Computed values

Q: What does r2SCAN meta-GGA give for NiAs-type NiBi in P63/mmc ([0001] axis strained uniaxially by -1%)?
A: The DOS within ~0.2 eV of E_F is 0.624 states/eV per atom, the average Fermi velocity is 6.382 10⁵ m/s, the energy difference ΔE with respect to the unstrained lattice is 0.518 meV/atom and the uniaxial tensile stress (negative in compression) is -0.875 GPa.

Task: estimate the rev-vdW-DF2 result for SnSi2C3 in P3m1.
Answer: calculated density 4.604 g/cm^3, average nearest-neighbor distance 1.885 Å, length of lattice vector a 2.871 Å, c 10.66 Å and average distance from the Sn site to its first coordination shell 2.282 Å

Task: estimate the MACE-MPA-0 (machine-learned potential) result for barium aluminum arsenide (Ba3AlAs3) in Cmce (applied [010]–[001] shear of +2.25%).
Answer: energy difference ΔE with respect to the unstrained lattice 0.833 meV/atom and shear component of the stress tensor 0.361 GPa

Task: estimate the DFT-LDA result for MnCuCd2 in P4/mmm (-1.2% biaxial strain in the (001) plane).
Answer: DOS within ~0.2 eV of E_F 0.576 states/eV per atom, spin polarisation in the vicinity of the Fermi level -49.44 % and maximum spin magnetic moment on a single atom 4.017 μB

Task: estimate the PET-MAD-S 1.6 (machine-learned potential) result for Zn2GeSiN4 in Pc ([001] axis strained uniaxially by -2.4%).
Answer: cell volume per atom 10.7 A^3/atom

Q: What does PBE+D3(BJ) give for 1T-HfSe2?
A: The calculated density is 7.690 g/cm^3, the average nearest-neighbor distance is 2.666 Å, the length of lattice vector a is 3.714 Å, the c is 6.082 Å and the mean distance between the selenium site and the 3 closest atoms is 2.666 Å.
In the lab, it shows a density of 7.46 g/cm³ and a = 3.733, c = 6.146 Å (C6).

Q: What does DFT (PBE) give for a sheet of HfPbSe2Te2 (remark: doubtful)?
A: The work function is 4.87 eV.

Task: estimate the DFT (PBEsol) result for cobalt telluride (CoTe) in Cmcm (remark: doubtful).
Answer: E_f -0.13 eV atom⁻¹
As measured, CoTe (NiAs type, P63/mmc) has a formation enthalpy of -37.6 kJ/mol (298 K).

Task: estimate the DFT (PBEsol) result for a sheet of iron cobalt oxide (FeCoO4).
Answer: length of lattice vector a 2.789 Å, unit cell dimension b 4.823 Å, average nearest-neighbor distance 1.867 Å and vertical height h between the lowest and highest atoms 1.938 Å

Q: What does HSEsol give for barium calcium zirconium oxide (BaCaZr2O6) in P4/mmm?
A: The calculated E_g (direct) is 5.114 eV.

Q: What does DFT (PBEsol) give for lithium lanthanum cadmium phosphide (LiLaCdP2) in Pmmm?
A: The length of lattice vector a is 3.986 Å, the unit cell dimension b is 4.079 Å, the c is 5.889 Å, the calculated density is 5.553 g/cm^3, the average nearest-neighbor distance is 2.624 Å and the minimum distance from Cd to its nearest neighbors is 2.706 Å.

Task: estimate the DFT (PBEsol) result for scandium indium nitride (Sc2InN3) in P-3m1 (-1% biaxial strain parallel to (10-10)).
Answer: static k value 42.9

Task: estimate the RPBE result for CoNiSn2 in Pnnm.
Answer: calculated bandgap 0.00 eV

Q: What does PET-MAD-S 1.6 (machine-learned potential) give for skutterudite CoP3 (+0.75% biaxial strain parallel to (111))?
A: The energy difference ΔE with respect to the unstrained lattice is 1.349 meV/atom and the average of the two in-plane principal stresses (tension taken as positive) is 2.037 GPa.

Task: estimate the TPSS result for Li5PS4Cl2 in Amm2 ([010] axis strained uniaxially by +1.5%).
Answer: CBM effective mass 1.24 m₀

Task: estimate the DFT (PBEsol) result for clausthalite (PbSe).
Answer: cell volume per atom 28.4 A^3/atom
In experiments on it, the volume is 28.71 Å³/atom (diffraction).

Task: estimate the PET-OMAD-S (machine-learned potential) result for ordered CdS0.375Se0.625 in P2/m.
Answer: lowest zone-center optical phonon frequency (negative if imaginary) 29.95 1/cm

Task: estimate the MACE-MPA-0 (machine-learned potential) result for In5GaPAs5 in Cm.
Answer: lowest zone-center optical phonon frequency (negative if imaginary) 47.28 1/cm

Q: What does r2SCAN meta-GGA give for zinc bismuth iron oxide (Zn3BiFeO6) in Cm?
A: The magnetization M is 0.00 μB/atom.

Q: What does DFT (PBEsol) give for In2Al2S3Se in Pm (+1.5% biaxial strain in the (010) plane)?
A: The length of lattice vector a is 4.606 Å, the unit cell dimension b is 3.777 Å, the c is 10.44 Å, the calculated density is 4.193 g/cm^3, the average nearest-neighbor distance is 2.453 Å and the minimum distance from Se to its nearest neighbors is 2.652 Å.

Task: estimate the DFT (PBE) result for NiPS3 in C2/m (remark: not the ground state).
Answer: magnetization M 0.39 μB/atom

Q: What does DFT (PBE) give for yttrium manganese silicide (YMnSi) in P4/nmm?
A: The DOS within ~0.2 eV of E_F is 0.746 states/eV per atom, the spin polarisation in the vicinity of the Fermi level is -42.91 % and the maximum spin magnetic moment on a single atom is 1.956 μB.

Task: estimate the HSE06@PBE result for beta-Si3N4 in P63/m (-2% biaxial strain parallel to (10-10)).
Answer: calculated E_g (direct) 6.308 eV
In experiments on unstrained Si3N4 (c (cubic), Fd-3m), the band gap is 4.8 eV.

Task: estimate the DFT (PBE) result for the Ag-Cu-Bi compound Ag3Cu3Bi2 in Pmm2 ((001) biaxial strain, ε_∥ = +3%, ε_⊥ = 0).
Answer: DOS within ~0.2 eV of E_F 0.419 states/eV per atom, energy difference ΔE with respect to the unstrained lattice 15.74 meV/atom and average of the two in-plane principal stresses (tension taken as positive) 4.142 GPa